Simulation summary

crystal	symmetry	case	functional	remark	result	observed
TlAlF₄ (thallium aluminum fluoride)	I4/mcm	neutral F vacancy (2-fold site), 24 atoms per supercell	DFT (LDA)	doubtful: the moment doesn't fit the electron count, so bands are partly filled on this k-mesh	total magnetization of the cell 0.794 Bohr magnetons; largest local spin magnetic moment μ_spin 0.054 Bohr magnetons	-
CsCNS	Pnma	(100) surface, 7.9 Å film	DFT-PBEsol	-	valence band maximum below the vacuum level 5.5 eV	-
zinc-blende ZrC	F-43m	-	DFT-PBEsol	-	volume per atom 16 Å³/atom	ZrC (Fm-3m): volume 12.98 Å³/atom (298 K, diffraction)
HfTi3N4	R-3m	neutral Ti vacancy (site 1 of 2), 32-atom cell, from the pure elements	DFT-PBEsol	-	defect formation enthalpy ΔH_f 3.7 eV	-
KNa2SbS4	I-42m	-	DFT-PBEsol	-	ΔH_f -0.8 eV per atom	-
Ti₂IrNiSi₂ (titanium iridium nickel silicide)	P2₁/m	-	DFT-PBE	-	density of states within about 0.4 eV of the Fermi energy 0.674 states/eV per atom	-
α-CsCl	-	(110) slab, film thickness 17.2 Å	PBE+D3(BJ)	-	valence band maximum below the vacuum level 5.4 eV	CsCl (Pm-3m): ionisation energy 7.71 eV (photoelectric threshold)
HfZrGe2O8	I-4	Ga substituting for Ge (site 1 of 2), 1 in 4	DFT-PBE	-	total magnetization of the cell 1 Bohr magnetons; largest local spin magnetic moment μ_spin 0.097 Bohr magnetons	-